Computed values

CuAl$_{2}$ (P$\bar{3}$m1), with the lattice vectors of NiAl$_{2}$ | DFT (PBEsol) | mean nearest-neighbour (NN) spacing: 2.505 angstrom | ⟨d⟩ from the Cu site to its 6 NNs: 2.505 angstrom
BaSrTi$_{2}$O$_{6}$ (Cm), -1% strain applied along the [100] axis | DFT (PBEsol) | maximum distance from Sr to its first-shell neighbors: 2.828 angstrom
Al$_{2}$NbSbO$_{8}$ (Cm) | DFT (r2SCAN) | minimum optical phonon frequency ω$_{min}$ at the Γ point (imaginary modes negative): 120.7 cm^-1 | direction-averaged optical dielectric constant: 3.663 | direction-averaged n(0): 1.914
low cristobalite (SiO$_{2}$) | DFT (PBEsol) | cell volume per atom: 15 Å³/atom [experimental value: volume 14.27 Å³/atom (diffraction)]